| Crystal | Symmetry | System | Method | Remark | Result | observed |
|---|---|---|---|---|---|---|
| triclinic RbScGeBr5Cl | No. 1 | - | r²SCAN | - | ω_max(Γ) of the simulation cell 284.4 cm^-1; energy of mixing ΔE_mix (reference states: RbScGeCl6 and RbScGeBr6, both in space group P312) -0.960 meV atom⁻¹ | - |
| rock salt HfN | - | +1.8% shear strain between [110] and [001] | optB88-vdW | without LO-TO splitting | top zone-centre optical mode 487 cm^-1 | - |
| YCdGa | P63mc | at 4 GPa | PBEsol | without LO-TO splitting | top zone-centre optical mode 212 cm^-1 | - |
| tetragonal MoGeAs | No. 129 | on the lattice of NbGeAs | HISS+SOC | - | density of states within about 0.2 eV of the Fermi energy 0.485 states/eV per atom | - |
| monoclinic Mg4CoNiO6 | No. 12 | - | BEEF-vdW | doubtful: it includes the strain energy of another functional's geometry | enthalpy of formation -2.1 eV atom⁻¹ | - |
| orthorhombic GaAlB2N4 | No. 38 | - | PET-OMat-S (machine-learned potential) | - | K_0 248 GPa | - |
| HgZn3S2Se2 | Pm | +3% uniaxial strain along [100], other dimensions held | SOGGA | - | computed bandgap 0.7 eV | - |
| RbLiMgTe2 | I-4m2 | - | PBEsol | - | harmonic mean of the directional hole effective masses 0.754 m0; G_Hill 10.42 GPa; Young's modulus (Voigt–Reuss–Hill average) 26.51 GPa; C11 44.54 GPa; C12 7.44 GPa | - |
| orthorhombic SmIrPt | No. 74 | on the lattice of LaIrPt | PBEsol | - | density of states within about 0.2 eV of the Fermi energy 3.747 states/eV per atom; spin polarization near E_F 88.48 %; maximum local spin moment 5.561 μ_B | - |
| VH | Cccm | - | PBEsol | - | electron-phonon coupling strength λ 0.302; electronic mean free path ℓ at 300 K 9.072 nm | - |
| Al3AsSb2 | P3m1 | - | TPSS | - | mean atomic volume 28 Å^3/atom | - |
| orthorhombic WRuCoNi | No. 47 | +3% biaxial strain in the (001) plane | r²SCAN | - | largest Ni–ligand distance in the first coordination shell 2.665 Å; strain perpendicular to the (001) plane -3.007 % | - |
| orthorhombic TaHfMo2P4 | No. 38 | - | HSE06 | - | computed bandgap 0.0 eV | - |
| Ba3PbSbSe2Br | Immm | - | PBEsol | - | K_0 36 GPa | - |
| tetragonal YC2 | I4/mmm | +2% uniaxial strain along [110] | PBEsol | - | mean atomic volume 14 Å^3/atom | unstrained YC2 (I4/mmm): volume 13.95 Å³/atom (diffraction) |
| In2AlP2As | Cm | - | SevenNet-0+D3(BJ) (machine-learned potential) | - | lowest zone-center optical phonon frequency (negative if imaginary) 44.26 cm^-1 | - |